We ran PBE on the (100) surface of HfZrO$_4$ (hafnium zirconate) (Pmmn) (7.2 Å film) and found that its valence band maximum below the vacuum level is 5.95 eV. When the (001) surface of VO$_2$ (vanadium(IV) oxide) (Pnma) (8.4 Å film) is calculated with PBEsol, the mean nearest-neighbour distance is 1.807 Å, the slab thickness between the outermost nuclei is 6.968 Å and the shortest interatomic distance is 1.755 Å. We ran PBE0 on a lanthanum atom occupying a barium lattice site in BaAlBO$_3$F$_2$ (P$\bar{6}$2c) (16.7% La) and found that its calculated widest gap in the density of states around E$_F$ is 7.411 eV, its calculated HOMO-LUMO energy gap ΔE$_{HL}$ is 1.567 eV, its total spin moment m$_s$ of the cell is 1 μB and its maximum local spin moment is 0.643 μB. Experiment gives undoped BaAlBO3F2 (P-62c) an optical gap of 7.52 eV (UV absorption edge). We ran PBEsol on the (100) surface of Ta$_2$Se (tantalum selenide) (P4/nmm) (5.0 Å film) and found that its surface energy σ is 2.00 J m⁻². We ran PBEsol on a sulfur atom occupying a phosphorus lattice site in B3 aluminum monophosphide (1 in 27) (remark: doubtful: it includes the strain energy of another functional's geometry) and found that its substitution energy E$_{sub}$ is 0.01 eV. We ran PBE+D3(BJ) on Bi$_2$Te$_2$Se (R$\bar{3}$m) and found that its enthalpy of formation is -0.30 eV atom⁻¹. Measurements on it find a formation enthalpy of -101.6 kJ/mol (powder, 298 K, EMF of concentration cells). When RuNi$_2$Si$_6$ (ruthenium nickel silicide) (I4/mmm) is calculated with PET-OMat-S (machine-learned potential), the enthalpy of formation is -0.36 eV atom⁻¹. When Hg$_2$Zn$_4$Se$_3$Te$_3$ (P3m1) is calculated with PBE, the calculated HOMO-LUMO energy gap ΔE$_{HL}$ is 0.000 eV.